PBE+D3(BJ) run on Cd2AsBr (P3m1, No. 156) (remark: without LO-TO splitting) finished: highest Γ-point phonon frequency = 195 cm^-1
PBEsol run on Sc5InAlN7 (Cm), -1.6% biaxial strain in the (001) plane finished: direction-averaged hole mass mh (harmonic mean) = 0.544 m0, ΔE vs. the undeformed cell = 8.778 meV atom⁻¹, mean in-plane normal stress in the tension-positive convention = -7.924 GPa
SevenNet-0 (machine-learned potential) run on ZrSiC2 (P63mc) finished: lowest q = 0 optical phonon frequency ν_opt (minus sign if imaginary) = 82.24 cm^-1
LAK run on Co2CuAg (P3m1, No. 156) (remark: doubtful: it includes the strain energy of another functional's geometry) finished: ΔEf = 0.25 eV atom⁻¹
r2SCAN run on CaCu2O4 (I41/a, No. 88) finished: electron effective mass = 2.71 m0
PET-OMAD-S (machine-learned potential) run on Tl3AsSe2S (Cm), -1.6% uniaxial strain along [001] finished: ΔE vs. the undeformed cell = 0.439 meV atom⁻¹, uniaxial stress (tension positive) = -0.284 GPa
PET-OMat-S (machine-learned potential) run on ordered Ta0.375Nb0.625N (P3m1, No. 156), +1.5% equibiaxial strain in (0001) finished: mean atomic volume = 11.3 Å³/atom
PBEsol run on GdRu2Ge2 (I4/mmm, No. 139) finished: mean atomic volume = 17.5 Å³/atom
PBEsol run on Pt4MgPb (P-6m2, No. 187), P = 10 GPa finished: mean atomic volume = 15.8 Å³/atom
PBE run on ordered Hf0.25Zr0.75O2 (Pmm2, No. 25), +1% equibiaxial strain in (001) finished: ΔE vs. the undeformed cell = 3.854 meV atom⁻¹, mean in-plane normal stress in the tension-positive convention = 5.429 GPa
BLYP run on Al4P3As (R3m) finished: direction-averaged hole mass mh (harmonic mean) = 0.339 m0, modulus of rigidity (Hill average) = 46.96 GPa, Young's modulus (Voigt–Reuss–Hill average) = 115.1 GPa, elastic constant C11 = 140.2 GPa, elastic constant C12 = 39.22 GPa
PW91 run on WReS4 (P-6m2, No. 187), P = 1.5 GPa finished: average DOS within approximately ±0.2 eV of the Fermi level = 0.585 states/eV per atom, spin polarization around the Fermi energy = 4.87 %, max. atomic spin moment ms = 0.114 Bohr magnetons
PBE run on Ag3Sb (Pmmn) (remark: doubtful: it includes the strain energy of another functional's geometry) finished: ΔEf = 0.05 eV atom⁻¹ [measured: formation enthalpy = -0.001347 eV/atom (powder)]
PET-OMat-S (machine-learned potential) run on layered perovskite SRO214 (I4/mmm, No. 139), +3% (100) biaxial strain, out-of-plane dimension fixed finished: ΔE vs. the undeformed cell = 20.61 meV atom⁻¹, mean in-plane normal stress in the tension-positive convention = 7.255 GPa
PBEsol run on spinel manganese(IV) oxide, alternating spin-up and spin-down (001) planes finished: a = 7.987 Å, volumetric mass density = 4.533 g/cm^3, mean NN distance = 1.895 Å [measured: MnO2 (pyrolusite, P42/mnm): density = 5.026 g/cm³ (specific gravity); MnO2 (λ (spinel type), Fd-3m): a = 8.041 Å (Li removed by acid leaching)]
PBE run on MgMnO3 ilmenite finished: magnetic moment per atom = 0.00 μB per atom
PET-OMat-S (machine-learned potential) run on cubic BaTiO3 (Pm-3m), +1% biaxial strain in the (001) plane finished: mean atomic volume = 13.3 Å³/atom [measured: unstrained BaTiO3 (Pm-3m): volume = 12.87 Å³/atom (diffraction)]
PBE run on Fe4GeSi3 (R3), +2% biaxial strain in the (0001) plane finished: DOS(EF) = 0.852 states/eV per atom, spin polarization around the Fermi energy = -65.57 %, max. atomic spin moment ms = 1.099 Bohr magnetons, ΔE vs. the undeformed cell = 10.04 meV atom⁻¹, mean in-plane normal stress in the tension-positive convention = 6.988 GPa
PBEsol run on ordered Ga0.625Al0.375N (P3m1, No. 156), +1% uniaxial deformation along [1-100] finished: avg. transverse strain εT = -0.243 %
PBE run on Nb6Fe7 mu phase, +1% equibiaxial strain in (0001) finished: εzz (z normal to the (0001) plane) = -0.800 %
PET-OMat-S (machine-learned potential) run on NiPt3GeSi3 (Pm, No. 6), -2.4% equibiaxial strain in (010) finished: ΔE vs. the undeformed cell = 9.922 meV atom⁻¹, mean in-plane normal stress in the tension-positive convention = -4.509 GPa
PBEsol run on InGaAl4N6 (Cm), -0.75% uniaxial strain along [010] finished: calculated band gap Eg = 2.33 eV
PBE+D3(BJ) run on Mo2S2SeTe (P3m1, No. 156), -1% uniaxial deformation along [11-20] finished: a = 3.255 Å, unit-cell edge length c = 12.63 Å, volumetric mass density = 6.668 g/cm^3, mean NN distance = 2.494 Å, shortest S–neighbor distance in the first coordination shell = 2.419 Å, maximum first-shell S–neighbour separation r_max = 2.429 Å
PBEsol run on MoNbN2 (P4/mmm), on the lattice of HfNbN2 finished: magnetic moment per atom = 0.00 μB per atom